First-principles data

## L10 FePt (#123), shear strain of +4.5% between the [110] and [001] directions
revTPSS results
density of states within about 0.2 eV of the Fermi level: 0.621 states/eV per atom
mean Fermi velocity: 5.281 10⁵ m/s
spin polarisation near the Fermi level: -39.04 %
largest spin moment on one atom: 2.922 μB
energy relative to the unstrained cell: 11.21 meV/atom
shear stress: 5.901 GPa
observed: FePt (P4/mmm): ordered moment 2.8 μB (for Fe, by neutron diffraction, on a bulk sample)

## PbSnZnSe3 (I4mm), at 4 GPa
BLYP results
remark: doubtful: the average over energy may be far from the value at the Fermi level itself, and can even change the other way
density of states within about 0.2 eV of the Fermi level: 0.131 states/eV per atom

## rhombohedral Ag3Cu2NiSn2 (#160)
LDA results
density of states within about 0.2 eV of the Fermi level: 0.340 states/eV per atom

## tetragonal Ta5Mn4Rh (#123)
HSE06 results
density of states within about 0.2 eV of the Fermi level: 0.414 states/eV per atom